{"formula": "GeSi3O8", "sg": "C2/m", "case": "+2% uniaxial strain along [001]", "xc": "HSE06@PBE", "theoretical lowest direct band-gap energy E_dir [eV]": 6.166}
{"formula": "RuO4 (ruthenium(VIII) oxide)", "sg": "P-43n", "case": "+2.4% biaxial strain in (111), no Poisson relaxation", "xc": "r2SCAN+D3(BJ)", "ΔE vs. the undeformed cell [meV atom⁻¹]": 0.694, "mean in-plane stress (negative in compression) [GPa]": 0.734}
{"formula": "TaZrCN", "sg": "P4/mmm", "case": "on the lattice of TaNbCN", "xc": "DFT (PBEsol)", "average distance from each atom to its closest neighbor [Å]": 2.202, "Zr-site bond length averaged over the 6 nearest neighbours [Å]": 2.205}
{"formula": "L10 NiCu", "sg": "P4/mmm", "xc": "revPBE", "mean magnitude of the group velocity on the Fermi surface [10⁵ m/s]": 2.816}
{"formula": "CaGa2GeO6", "sg": "R-3", "case": "under an applied pressure of 3 GPa", "xc": "HSE06@PBE", "theoretical lowest direct band-gap energy E_dir [eV]": 5.761}
{"formula": "FeSi-type osmium monosilicide", "sg": "P2_13", "xc": "HSE06@PBE", "theoretical lowest direct band-gap energy E_dir [eV]": 1.110, "observed": "band gap = 0.34 eV (cubic)"}
{"formula": "NbW3C2N2", "sg": "Pmm2", "xc": "DFT (r2SCAN)", "longest C bond length in the first coordination shell [Å]": 2.245}
{"formula": "AsInS2Te", "sg": "Imm2", "xc": "DFT (PBEsol)", "remark": "doubtful: it includes the strain energy of another functional's geometry", "enthalpy of formation [eV atom⁻¹]": -0.13}
{"formula": "LiNbO3-type ZnGeO3", "sg": "R3c", "case": "+2% biaxial strain in the (0001) plane", "xc": "PET-MAD-S 1.6 (machine-learned potential)", "ΔE vs. the undeformed cell [meV atom⁻¹]": 11.55, "mean in-plane stress (negative in compression) [GPa]": 9.483}
{"formula": "In4PAs3", "sg": "Amm2", "xc": "DFT-LDA", "enthalpy of formation [eV atom⁻¹]": -0.22}
{"formula": "wurtzite AlN", "sg": "P63mc", "case": "-0.8% uniaxial strain along [11-20]", "xc": "DFT (PBEsol)", "cell length a [Å]": 3.113, "c-axis length [Å]": 4.992, "volumetric mass density [g cm⁻³]": 3.266, "average distance from each atom to its closest neighbor [Å]": 1.887, "shortest center-to-vertex distance in the N coordination polyhedron [Å]": 1.887, "longest N bond length in the first coordination shell [Å]": 1.903, "observed": "unstrained AlN (hexagonal, P63mc): density = 3.255 g/cm³ (298 K); unstrained AlN (wurtzite, P63mc): a = 3.112, c = 4.982 Å"}
{"formula": "TaNbS5", "sg": "P1", "xc": "DFT (r2SCAN)", "volume per atom [A^3/atom]": 23.2}
{"formula": "WMoO4", "sg": "P21/c", "case": "on the lattice of WTiO4", "xc": "DFT (PBEsol)", "electronic DOS in a window of about ±0.4 eV centered on the Fermi energy [states/eV per atom]": 0.458}
{"formula": "MnCr2O4", "sg": "Fd-3m", "xc": "HSEsol", "maximum local spin moment [μB]": 3.957}
{"formula": "Cd4ZnTe5", "sg": "Cm", "xc": "HSE06@PBE", "theoretical lowest direct band-gap energy E_dir [eV]": 1.581, "observed": "Cd0.8Zn0.2Te (alloy, F-43m): optical gap = 1.57 eV (300 K, transmission cut-on energy, optical transmission)"}
{"formula": "Cu2AlGaSe4", "sg": "P-3m1", "xc": "DFT (PBE)", "lowest optical-branch frequency at the BZ center (negative for an imaginary mode) [cm-1]": -27.03}
{"formula": "Pt3Cd3Ga2", "sg": "Pmm2", "xc": "DFT (PBE)", "electronic DOS in a window of about ±0.2 eV centered on the Fermi energy [states/eV per atom]": 0.324}
{"formula": "LiInCl2", "sg": "P4/mmm", "case": "on the lattice of LiAgCl2", "xc": "DFT-LDA", "theoretical bandgap [eV]": 0.94}
{"formula": "Ga4S3Te3", "sg": "C2/m", "xc": "DFT (PBE)", "electronic DOS in a window of about ±0.2 eV centered on the Fermi energy [states/eV per atom]": 0.253}
{"formula": "MgZnTe2", "sg": "P-4m2", "case": "(001) in-plane biaxial strain of +1%", "xc": "mBJ", "theoretical lowest direct band-gap energy E_dir [eV]": 2.629}
{"formula": "delta′-Ti2N", "sg": "I41/amd", "case": "-1.5% biaxial strain in the (001) plane", "xc": "PET-OMat-S (machine-learned potential)", "volume per atom [A^3/atom]": 12.5, "observed": "unstrained Ti2N (I41/amd): volume = 12.58 Å³/atom (diffraction)"}
{"formula": "rock-salt LuBi", "sg": "Fm-3m", "case": "+1.6% uniaxial strain along [111]", "xc": "WC", "remark": "without LO-TO splitting", "top zone-centre optical mode [cm-1]": 121}
{"formula": "Cd4S3Se", "sg": "P3m1", "xc": "DFT (PBE)", "remark": "doubtful", "static relative permittivity": 10.5}
{"formula": "Sn4As3", "sg": "R-3m", "xc": "MS2", "volume per atom [A^3/atom]": 24.4, "observed": "volume = 24.76 Å³/atom (diffraction)"}